Q: What does DFT (r2SCAN) give for cubic Nb3B in Pm-3n?
A: The density is 7.93 g/cm³, the energy above competing phases is 639 meV/atom, the cohesive energy is 6.18 eV/atom and the states at Fermi level is 1.25 per eV per atom.

Task: estimate the DFT-PBE result for tetragonal BaHo2PdO5 in P4/mbm.
Answer: volume 14 Å³/atom
In the lab, it shows a volume of 13.84 Å³/atom (diffraction).

Q: What does hybrid DFT (HSE06) give for CsTl4I5 in P4/mmm?
A: The computed band gap is 2.5 eV.

Q: What does r²SCAN linear response give for K2RuTaO6 in Fm-3m (transition: Néel)?
A: The Curie-Weiss temperature by linear response is -676 K.

Q: What does r²SCAN+rVV10 give for rhombohedral CsRb4AgBi2 in R-3m?
A: The net magnetic moment is 0.0 μB/atom.

Task: estimate the DFT (r2SCAN) result for orthorhombic Ba2YVO6 in Cmc2_1.
Answer: volume 17 Å³/atom

Task: estimate the DFT (r2SCAN) result for rhombohedral K2Ge2O5 in R3.
Answer: net magnetic moment 0.0 μB/atom

Q: What does DFT-PBE give for orthorhombic KPt2B2 in Fddd?
A: The density is 9.24 g/cm³, the energy above competing phases is 6 meV/atom, the cohesive energy is 5.09 eV/atom and the states at Fermi level is 0.22 per eV per atom.

Q: What does DFT-PBE give for ErCo4B4 in P42/nmc (remark: 4f moments left out)?
A: The net magnetic moment is 0.0 μB/atom.

Task: estimate the DFT (r2SCAN) result for Mn4Ni3CuP4 in P-43m.
Answer: largest atomic moment 3.75 μB, magnetisation 1.19 T, size of the spin polarisation at Fermi level 100 % and lead of parallel spins over the best other order 121 meV per magnetic atom

Task: estimate the DFT (r2SCAN) result for monoclinic LiMn3CrTe5 in C2/m.
Answer: largest atomic moment 4.42 μB, magnetisation 0.39 T, size of the spin polarisation at Fermi level 100 % and lead of parallel spins over the best other order -21 meV per magnetic atom

Task: estimate the r²SCAN+rVV10 result for YbHO in F-43m.
Answer: largest atomic moment 0.84 μB, magnetisation 0.00 T and lead of parallel spins over the best other order -7 meV per magnetic atom

Q: What does DFT (r2SCAN) give for trigonal Be2AlSi2O7F in P312?
A: The density is 3.15 g/cm³, the energy above competing phases is 59 meV/atom and the cohesive energy is 6.27 eV/atom.

Task: estimate the r²SCAN+rVV10 result for monoclinic KLiPtTe2 in P2_1/m.
Answer: density 5.80 g/cm³, energy above competing phases 75 meV/atom and cohesive energy 3.57 eV/atom

Task: estimate the DFT-PBE result for YOs4B4 in P42/nmc.
Answer: density 13.73 g/cm³, energy above competing phases 106 meV/atom, cohesive energy 7.26 eV/atom and states at Fermi level 0.46 per eV per atom

Q: What does DFT (r2SCAN) give for rhombohedral Na3YbF6 in R-3?
A: The density is 4.01 g/cm³, the energy above competing phases is 53 meV/atom and the cohesive energy is 4.45 eV/atom.

Task: estimate the DFT (r2SCAN) result for MnCoSn4 in P4/nbm.
Answer: density 8.14 g/cm³, cohesive energy 3.45 eV/atom and states at Fermi level 0.37 per eV per atom

Q: What does DFT (r2SCAN) give for hexagonal GdPtSb in P6_3mc?
A: The largest atomic moment is 7.04 μB, the magnetisation is 1.19 T, the size of the spin polarisation at Fermi level is 58 % and the lead of parallel spins over the best other order is 0.0 meV per magnetic atom.

Task: estimate the DFT (r2SCAN) result for monoclinic SrCdOsO5 in C2/c.
Answer: density 7.18 g/cm³, energy above competing phases 80 meV/atom and cohesive energy 4.81 eV/atom

Task: estimate the r²SCAN+U result for monoclinic Ac2CoMnO6 in C2/m.
Answer: density 8.96 g/cm³ and energy above competing phases -66 meV/atom

Q: What does DFT (r2SCAN) give for hexagonal LiSc3Al3Si2 in P-62m?
A: The formation energy is -0.6 eV/atom.

Q: What does r²SCAN+D4 give for orthorhombic HfH2(BH4) in Pban?
A: The formation energy is -0.2 eV/atom.

Task: estimate the hybrid DFT (HSE06) result for rhombohedral Sr4GeO6 in R-3c.
Answer: net magnetic moment 0.0 μB/atom

Q: What does DFT (r2SCAN) give for tetragonal BaOsN2 in I-42d (without spin polarization)?
A: The computed band gap is 0.0 eV.